Crystal & Space group & System & lab value & Theory & Remark & Result \\
\hline
iridium boride Ir$_{3}$B & R-3c & - & - & DFT (r2SCAN) & - & calculated VBM–CBM gap 0.00 eV \\
InSiSe$_{3}$ & R-3 & wavelength: 470, thickness: 400, diameter: 20, bias: 0.8, gap: HSE06, bands: semilocal, shift: 0.32 & - & HSE06, with r2SCAN's spin-orbit correction and a shift set by hand & with an input set by hand & calculated bandgap of the photodiode absorber 1.99 eV \\
Na3Mn6Ga2As6Te2 & P-3m1 & - & - & DFT (r2SCAN) & - & site magnetic moment (max.) 4.02 Bohr magnetons; saturation magnetization 0.00 T; absolute DOS spin polarization at E$_{F}$ 0.00 %; E(lowest non-FM order) − E(FM) -216 meV per magnetic atom \\
LiAgInAlSe4 & I-4 & - & - & HSE06+D3 & - & calculated VBM–CBM gap 2.50 eV \\
Li2SiP2 & Fdd2 & carriers: both & - & hybrid DFT (HSE06) & - & minimum direct CB1–CB2 splitting near the CBM (HSE06, up to 5 eV) 0.18 eV; smallest eigenvalue of the HSE06 hole effective mass tensor 0.64 m0; largest eigenvalue of the HSE06 hole effective mass tensor 0.87 m0; assured hole density-of-states effective mass (HSE06) 0.74 m0; HSE06 hole complexity factor 0.9; assured HSE06 complexity factor for holes 0.9 \\
manganese platinum oxide MnPt$_{3}$O$_{6}$ & Cmmm & temperature: 300 & - & hybrid DFT (HSE06) & without scattering by spins & κ$_{L}$ along the highest-κ$_{L}$ direction (BTE, HSE06, 300 K) 43.95 W m-1 K-1; mean lattice contribution to the thermal conductivity at 300 K with all elements monoisotopic (Boltzmann equation, HSE06) 33.34 W m-1 K-1; HSE06 lattice thermal conductivity in the a direction at 300 K from the phonon BTE 32.35 W m-1 K-1; bb component of the lattice thermal conductivity tensor at 300 K (BTE with HSE06 force constants) 22.94 W m-1 K-1; component of the lattice thermal conductivity tensor along c at 300 K (DFT-HSE06, BTE) 43.95 W m-1 K-1 \\
intermetallic Hf$_{5}$Zr$_{3}$Ti & P-62m & - & - & DFT (PBEsol) & - & Allen–Dynes log-average phonon frequency (SOC included) 13.5 meV; intrinsic London penetration depth including spin-orbit interaction 69 nm; clean-limit coherence length with SOC 407 nm; electron–phonon coupling constant times mean square phonon energy, including spin–orbit coupling 117 meV² \\
rutile ZnF$_{2}$ & P4$_{2}$/mnm & - & band gap 7.0 eV & hybrid DFT (HSE06) & - & calculated direct gap E$_{g}$^dir 6.17 eV \\
(201)-oriented BeCN$_{2}$ surface & Cc & - & - & r2SCAN+rVV10 & perhaps lowered by a distortion & γ$_{surf}$ 1.91 J m⁻² \\
trigonal YOF & - & - & formation enthalpy -1235 kJ/mol (powder, 298 K, oxide melt drop solution calorimetry) & DFT (r2SCAN) & - & formation energy -4.21 eV/atom \\
indium niobium sulfide InNb$_{3}$S$_{6}$ & P-62m & - & - & DFT (r2SCAN) & - & ρ 4.68 g cm⁻³; energy relative to competing phases 12 meV/atom; atomisation energy per atom 5.13 eV/atom; D(E$_{F}$) 0.39 per eV per atom \\
(10-17)-oriented SnSb$_{2}$Te$_{4}$ surface & R3m & - & - & r2SCAN+rVV10 & - & γ$_{surf}$ 0.40 J m⁻² \\